r2SCAN meta-GGA run on tetragonal YbAl₂O₄Cl (space group P4/mmm) finished: mean atomic volume = 13.1 Å3/atom
r2SCAN meta-GGA run on hexagonal Cs₂OsO₅ (space group P6₃/mmc) finished: mean atomic volume = 22.0 Å3/atom
r2SCAN meta-GGA run on LiBH4 (space group Cmc21) finished: mean atomic volume = 8.8 Å3/atom
r2SCAN+rVV10 run on rhombohedral KAgPdCl₆ (space group R3) finished: mean atomic volume = 25.1 Å3/atom
HSEsol run on monoclinic LaAcCu₂Te₄ (space group C2/m) finished: mean atomic volume = 30.3 Å3/atom
r2SCAN meta-GGA run on triclinic Pb₂AlBr₇ (space group P1) finished: mean atomic volume = 37.4 Å3/atom
DFT (PBE) run on orthorhombic K₃Au₅Tl (space group Imma) finished: mean atomic volume = 27.6 Å3/atom; vs lab value: volume = 25.82 Å³/atom (293 K, diffraction)
DFT (PBE) run on monoclinic K₂TeI₆ (space group P2₁/c) finished: mean atomic volume = 45.6 Å3/atom
DFT (PBE) run on monoclinic NiFe₂O₂F₄ (space group C2/m) finished: mean atomic volume = 11.2 Å3/atom
r2SCAN+U run on orthorhombic Na₂VF₄ (space group Cmmm) finished: mean atomic volume = 14.0 Å3/atom
r2SCAN+rVV10 run on orthorhombic Bi₂O₃ (space group Iba2) finished: mean atomic volume = 17.0 Å3/atom; vs lab value: Bi2O3 (P-421c): volume = 16.91 Å³/atom (diffraction)
DFT (PBE) run on KAuO2 (space group Pmmm) finished: mean atomic volume = 17.0 Å3/atom; vs lab value: volume = 15.75 Å³/atom (diffraction)